Calculated properties

| compound | space group | system | experimental value | theory | remark | calculated band gap [eV] |
|---|---|---|---|---|---|---|
| trigonal Sr₃O₂Se | P-3m1, No. 164 | - | - | HSEsol | - | 2.53 |
| cubic BaPbFeBiO₆ | F-43m, No. 216 | FM state | - | DFT (PBE) | - | 0.00 |
| Zn6As3BrCl2 | P31m | on the lattice of Zn6P3BrCl2 | - | HSE03 | - | 0.00 |
| trigonal W₂MoReS₈ | P3m1, No. 156 | [1-100]–[0001] shear strain: +4.5% | - | rVV10 | - | 0.00 |
| monoclinic MoReSe₄ | Cm, No. 8 | - | - | optB88-vdW | - | 0.00 |
| tetragonal Zn₅S₄Te | I-4m2, No. 119 | - | - | DFT (PBEsol) | - | 1.01 |
| Pd2NiCd | Pmm2 | spins ferromagnetic | - | DFT (PBE) | - | 0.00 |
| trigonal Mg₂ZnO₃ | P-3m1, No. 164 | - | - | GLLB-SC | - | 5.65 |
| hexagonal-diamond germanium | - | uniaxially strained by +0.8% along [11-20] | - | AM05 | - | 0.00 |
| rhombohedral In₂Ga₂P₃As | R3m, No. 160 | ε = +3% along [0001], all other strain components zero | - | DFT (LDA) | - | 0.00 |
| rhombohedral NaPSSe | R3m, No. 160 | - | - | revPBE+D3(BJ) | - | 0.67 |
| rhombohedral KLiTa₂O₆ | R3, No. 146 | uniaxially strained by +3% along [0001] | - | DFT (LDA) | - | 2.80 |
| rhombohedral PtCoNi₆ | R-3m, No. 166 | - | - | DFT (PBEsol) | - | 0.00 |
| hexagonal cadmium(II) sulfide | P6₃mc, No. 186 | -0.5% biaxial strain parallel to (10-10) | unstrained CdS (sphalerite, F-43m): band gap 2.4 eV | DFT (LDA) | - | 0.89 |
| rhombohedral In₂Al₃NAs₄ | R3m, No. 160 | fixed In₂Ga₃NAs₄ cell | - | DFT (PBE) | - | 0.00 |
| rhombohedral gallia | R-3c, No. 167 | fixed Sc₂O₃ cell | unstrained Ga2O3 (monoclinic, C2/m): band gap 4.9 eV | hybrid DFT (HSE06) | - | 2.32 |
| monoclinic ZrTiSi₂ | P2₁/m, No. 11 | +2% biaxial strain parallel to (100) | - | DFT (PBEsol) | - | 0.00 |
| trigonal Ga₃P₂Sb | P3m1, No. 156 | - | Ga3P2Sb (alloy, F-43m): band gap 1.65 eV (film) | DFT (r2SCAN) | doubtful: the gap is so narrow that the bands may be crossed or inverted | 0.11 |
| InGaS2 | - | sheet, -3% biaxial strain in its plane | - | PBEsol+SOC | - | 2.14 |
| hexagonal lead sulphide | P6₃mc, No. 186 | - | PbS (phase not stated): band gap 0.41 eV (bulk crystal) | hybrid DFT (HSE06) | - | 0.58 |
| rhombohedral SnSi₄C₅ | R3m, No. 160 | +2.4% biaxial strain parallel to (10-10) | - | LAK | - | 1.43 |
| rhombohedral Zn₂HfSnO₆ | R3, No. 146 | - | - | PBE0@PBE | - | 5.31 |
| monoclinic In₄NPAs₂ | Pm, No. 6 | uniaxially strained by -2.4% along [010] | - | DFT (PBE) | - | 0.00 |
| MgZnTe2 | P3m1 | - | - | HSE06@PBE | - | 2.27 |
| rhombohedral SbRuFe₂O₆ | R3, No. 146 | - | - | DFT (r2SCAN) | doubtful | 0.00 |
| zinc-blende AlP | F-43m | - | band gap 2.49 eV | hybrid DFT (HSE06) | - | 2.28 |
| trigonal Cd₅HgZn₂Se₈ | P3m1, No. 156 | - | - | HSE06@PBE | - | 0.92 |
| CdI2-type magnesium diiodide | - | (0001) biaxial strain, ε∥ = +1.6%, ε⊥ = 0 | - | rVV10 | - | 3.08 |
| Ti2SiGe | Pmmm | +1% biaxial strain in the (001) plane | - | DFT (PBEsol) | - | 0.00 |
| CoNi3Si8 | P4/mmm | +2% biaxial strain in the (001) plane, other dimensions held | - | DFT (PBE) | - | 0.00 |
| tetragonal Pb₆SnSe₇ | I4/mmm, No. 139 | uniaxially strained by -1% along [001] | - | DFT (LDA) | doubtful: the gap is so narrow that the bands may be crossed or inverted | 0.09 |
| orthorhombic TiMoS₅ | Pmn2₁, No. 31 | P = 4 GPa | - | DFT (PBE) | - | 0.00 |